As measured, PdSe2 (Pbca) has a volume of 21.20 Å³/atom (diffraction). We ran LDA on 1T-palladium diselenide and found that its volume per atom is 18.7 Å3/atom.

We ran r²SCAN on Ti2B in Cmcm, orthorhombic and found that its site magnetic moment (max.) is 0.55 μ_B, its saturation magnetic polarisation J_s is 0.00 T, its absolute DOS spin polarization at E_F is 0.0 % and its energy by which FM order is favored over the best competing order is -10 meV per magnetic atom.

We ran optB86b-vdW on BaAg2S2 in P-3m1, trigonal and found that its theoretical energy gap is 0.92 eV.

We ran r²SCAN on LiBa2CuP2 in Pnma, orthorhombic and found that its E_form is -0.98 eV per atom.